r2SCAN+rVV10 gives trigonal ReIrCd2B2 (P-3m1) a formation energy of -0.20 eV per atom.

r2SCAN+rVV10 gives RbI5 (Cc) (no spin) a formation energy of -0.56 eV per atom.

r2SCAN+rVV10 predicts that BPSe2S2 (P-4) has a formation energy of -0.24 eV per atom.

r2SCAN+rVV10 predicts that InOOH-type scandium oxyhydroxide has a formation energy of -2.85 eV per atom. When ScO(OH) (orthorhombic) is measured, the formation enthalpy is -1093.3 kJ/mol (298 K).

vdW-DF3-opt2 predicts that molybdomenite (lead selenite) has a formation energy of -1.14 eV per atom. Experimentally, PbSeO3 (P21/m) has a formation enthalpy of -537.6 kJ/mol (monoclinic, 298 K).

r2SCAN meta-GGA predicts that trigonal magnesium antimonate (P-31m) has a formation energy of -1.88 eV per atom. Experiment gives MgSb2O6 (bystromite (tetragonal), P42/mnm) a formation enthalpy of -1743 kJ/mol (powder, 298.15 K, high-temperature oxide melt solution calorimetry).

r2SCAN meta-GGA gives tetragonal Er2ScNi2 (I4/mmm) a formation energy of -0.33 eV per atom.

r2SCAN+rVV10 predicts that monoclinic Au3InBi (Pm) has a formation energy of -0.07 eV per atom.